At the HSEsol level, A15 V₃Ir shows a volume of 12.9 Å³/atom. In experiments on V3Ir (Pm-3n), the volume is 13.70 Å³/atom (diffraction).

At the PBEsol level, ErPt₂ Laves phase shows a volume of 18.0 Å³/atom. Measurements on ErPt2 (Fd-3m) find a volume of 18.11 Å³/atom (diffraction).

At the r²SCAN+rVV10 level, AgIO3 [Pca21] shows a volume of 15.0 Å³/atom. In experiments on it, the volume is 15.94 Å³/atom (diffraction).

According to optB86b-vdW, Mn5Si3-type Y₅Si₃ has a volume of 24.2 Å³/atom.